DFT results

CaGa2 in R-3m, No. 166 was studied in GGA-PBEsol (remark: doubtful), where its lattice constant a equals 4.226 Å and its shortest distance from Ga to another atom equals 2.453 Å. Al2ScN3 in P3m1, No. 156 was studied in GGA-PBEsol, where its volume equals 11.6 Å³/atom. In2GaAs3 in P63mc was studied in PBE0, where its computed smallest direct gap equals 0.362 eV. Fe4Co3Pd in Cmmm was studied in PET-OMat-S (machine-learned potential), where its shear modulus (Hill average) equals 48.68 GPa, its Young's modulus (Hill average) equals 133.3 GPa, its Poisson's ratio (Hill average) equals 0.369, its longitudinal speed of sound in a polycrystal equals 5.200 km/s, its transverse speed of sound in a polycrystal equals 2.370 km/s and its elastic Debye temperature equals 346.1 K. Within DFT-LDA, ZrPtS4 in P2/m, No. 10 (-1.5% biaxial strain in the (100) plane) is found to have a computed band gap of 0.38 eV. PtZnO2 in P4/nmm (-2.25% biaxial strain in the (001) plane, other dimensions held) was studied in rev-vdW-DF2, where its mean distance to the nearest neighbour equals 2.028 Å, its shortest distance from O to its first shell of neighbours equals 2.011 Å and its longest distance from O to its first shell of neighbours equals 2.079 Å. YScPb in I4/mmm (-2.25% biaxial strain in the (001) plane) was studied in GGA-PBE, where its volume equals 26.6 Å³/atom. LaMn2SbBi in P3m1, No. 156 was studied in MACE-MPA-0 (machine-learned potential) (remark: without LO-TO splitting), where its top optical phonon equals 176 cm-1. Within vdW-DF-cx, fluorite MgF2 in Fm-3m (-3% uniaxial strain along [110]) is found to have a volume of 10.3 Å³/atom. Experiment gives unstrained MgF2 (P42/mnm) a volume of 10.87 Å³/atom (diffraction). Within GGA-PBE, Mo3Ti in Pm-3n, No. 223 is found to have a shear modulus (Hill average) of 65.61 GPa, a Young's modulus (Hill average) of 178.5 GPa, an elastic constant C11 of 395.4 GPa, an elastic constant C12 of 121.8 GPa, an elastic constant C44 of 38.15 GPa and a Poisson's ratio (Hill average) of 0.360. MoSSe in P-3m1, No. 164 was studied in GGA-PBE (remark: doubtful: it includes the strain energy of another functional's geometry), where its energy relative to the P3m1 order equals -0.726 meV/atom. SrZrTe3 in P63/mmc, No. 194 was studied in GGA-PBE, where its computed band gap equals 0.00 eV. marcasite-type ruthenium diarsenide (-1.5% uniaxial strain along [010]) was studied in GGA-PBEsol, where its lattice constant a equals 5.461 Å, its lattice constant b equals 6.078 Å, its lattice constant c equals 2.968 Å, its density equals 8.458 g/cm³, its mean distance to the nearest neighbour equals 2.414 Å and its shortest distance from Ru to its first shell of neighbours equals 2.414 Å. In experiments on RuAs2 (Pnnm), a = 5.428, b = 6.183, c = 2.969 Å (diffraction, on the paper's own axes). In experiments on unstrained RuAs2 (marcasite, Pnnm), the density is 8.25 g/cm³ (from X-ray cell). Within r²SCAN, Zn8S5Se3 in P3m1, No. 156 (+1% uniaxial strain along [1-100]) is found to have a mean transverse strain of -0.271 %. NdPd2Si2 in I4/mmm (+1.6% biaxial strain in the (001) plane) was studied in WC, where its density of states within about 0.2 eV of the Fermi level equals 3.369 states/eV per atom, its spin polarisation near the Fermi level equals 82.27 % and its largest spin moment on one atom equals 3.197 μB. Cd4SeS3 in P4/mmm was studied in GGA-PBEsol (remark: doubtful: it includes the strain energy of another functional's geometry), where its energy of formation equals -0.52 eV/atom.